Formula, Space group, System, experiment, Theory, Remark, Result
HfZr3Se8, P-3m1, +0.5% biaxial strain in the (0001) plane, -, r2SCAN+rVV10, -, volume per atom 25.7 Å³ per atom
monoclinic MgZn5S6, Cm, P = 6 GPa, -, PBE0@PBE, -, calculated VBM–CBM gap 4.44 eV
orthorhombic BN, Fmm2, -, "BN (hexagonal (layered), P63/mmc): smallest direct gap 6.42 eV (film, 300 K, photocurrent excitation spectroscopy)", DFT-LDA, -, calculated smallest direct gap 4.452 eV
trigonal MgZn2O3, P3m1, -, -, DFT-LDA, -, bulk modulus K 151 GPa
Cu2WS2Se2, P2, +1.5% uniaxial strain along [010], -, rev-vdW-DF2, -, calculated smallest direct gap 1.447 eV
orthorhombic CsGdZnSe3, Cmcm, -, "volume 30.14 Å³/atom (153 K, diffraction)", PBE+U, -, volume per atom 31.9 Å³ per atom
cinnabar-type HgTe, -, -, "HgTe (zincblende, F-43m): band gap 0.0 eV (298 K, zero-gap, direct)", HSE06 hybrid DFT, -, calculated VBM–CBM gap 0.70 eV
CsCaI2Br, Pmmm, "+2% biaxial strain in the (001) plane, other dimensions held", -, DFT (PBEsol), -, average ε_∞ 3.434
orthorhombic HfTiN, Cmmm, +1.2% axial strain in the [001] direction, -, DFT (PBEsol), -, volume per atom 13.6 Å³ per atom
tetragonal MoWN2, P4/mmm, -, -, DFT (PBEsol), -, ρ 12.86 g/cc; nearest-neighbor distance averaged over all atoms 2.143 Å; cell length a 3.045 Å; c lattice constant 4.286 Å; ⟨d⟩ from the Mo site to its 6 NNs 2.150 Å
tetragonal HfZrO4, I4_1/a, -, -, revTPSS, doubtful: it includes the strain energy of another functional's geometry, enthalpy of formation -3.48 eV per atom
rhombohedral ScBiFe2O6, R3, -, -, DFT-LDA, doubtful, electron band mass 4.40 mₑ